DFT results

| compound | space group | system | method | volume [Å³ per atom] | measured |
|---|---|---|---|---|---|
| ordered Hf₀.₇₅Ti₀.₂₅Pd₃ | #164 | - | DFT-r2SCAN | 15.5 | - |
| Pt₃Cu₅ | #99 | - | DFT-r2SCAN | 13.1 | - |
| Sc₅HfAg₄ | #123 | - | DFT-PBEsol | 19.9 | - |
| SnSeO₅ | #15 | pressure: 6 GPa | DFT-PBEsol | 13.1 | - |
| ordered Mg₀.₅Zn₁.₅SnO₃ | #99 | - | DFT (LDA) | 14.2 | - |
| 2Ha-TaSe₂ | - | - | r2SCAN+D3(BJ) | 22.3 | volume = 21.58 Å³/atom (diffraction) |
| Ba₄AgAuO₆ | #63 | pressure: 10 GPa | PET-OMAD-S (machine-learned potential) | 16.1 | Ba4AgAuO6 (Cmcm) at ambient pressure: volume = 18.22 Å³/atom (diffraction) |
| PbSb₂O₆ | #162 | - | DFT-PBEsol | 14.6 | volume = 14.54 Å³/atom (diffraction) |
| CaFeCoSiGe | P4mm | - | DFT-r2SCAN | 15.8 | - |
| HfIr₅Al₄ | #123 | uniaxial strain ε = +2.25% along [001] | TPSS | 14.4 | - |
| Cd₃SnS₂Se₂ | #25 | - | DFT-r2SCAN | 22.7 | - |
| Co₃AgCu₄ | #25 | - | EAM (force field) | 12.4 | - |
| Sr₂PbO₄ | #139 | - | DFT-PBEsol | 16.2 | Sr2PbO4 (Pbam): volume = 15.47 Å³/atom (diffraction) |
| Mg₂Al₆N | #225 | - | DFT-PBEsol | 16.0 | - |
| Ba₂RhPdSn₄ | #38 | pressure: 3 GPa | BEEF-vdW | 26.6 | - |
| Au₄Ge | #87 | - | DFT-HSE06 | 17.7 | - |
| Hf₃Si₃N₈ | #146 | - | DFT-r2SCAN | 11.6 | - |
| Pb₃S₂Te | #164 | P3m1 ordering, 33% unlike pairs | MACE-MPA-0 (machine-learned potential) | 29.9 | - |
| bcc Fe | - | - | DFT (LDA) | 10.5 | volume = 11.77 Å³/atom (300 K, diffraction) |
| scrutinyite (PbO₂) | - | pressure: 8 GPa | PET-OMat-S (machine-learned potential) | 13.3 | PbO2 (Pbcn) at ambient pressure: volume = 13.49 Å³/atom (diffraction) |
| SrPdSn₃ | #107 | - | DFT-PBEsol | 25.7 | volume = 25.77 Å³/atom (diffraction) |
| Cs₂HfCl₄Br₂ | #12 | - | DFT-r2SCAN | 32.8 | - |
| VMo₃ | #225 | - | TPSS | 15.0 | - |
| Ti₃Al | #194 | (11-20) plane strained biaxially by -1% | EAM (force field) | 17.0 | unstrained Ti3Al (P63/mmc): volume = 16.72 Å³/atom (300 K, diffraction) |
| ordered ZnS₀.₅Se₀.₂₅Te₀.₂₅ | #156 | uniaxial strain ε = +1% along [0001] | SevenNet-0+D3(BJ) (machine-learned potential) | 22.5 | - |
| Cd₂Zn₄S₅Te | #143 | - | DFT-PBEsol | 22.2 | - |
| C₁₆H₆Cl₂N₄ | #14 | pressure: 4 GPa | DFT (LDA) | 8.9 | C16H6Cl2N4 (P21/c) at ambient pressure: volume = 11.69 Å³/atom (296 K, diffraction) |
| ordered Sc₀.₄In₀.₄Ga₀.₂N | #160 | pressure: 5 GPa | PET-OMat-S (machine-learned potential) | 11.5 | - |
| Ta2TiMoSi4 | Pmm2 | -1% uniaxial strain along [010] | DFT-PBEsol | 15.1 | - |
| CrTe₅ | #63 | - | BEEF-vdW | 33.6 | - |
| Ti₃MnPd₄ | #123 | - | PET-OMat-S (machine-learned potential) | 15.1 | - |
| PtCuAl2 | Imm2 | - | MS-PBEl | 14.1 | - |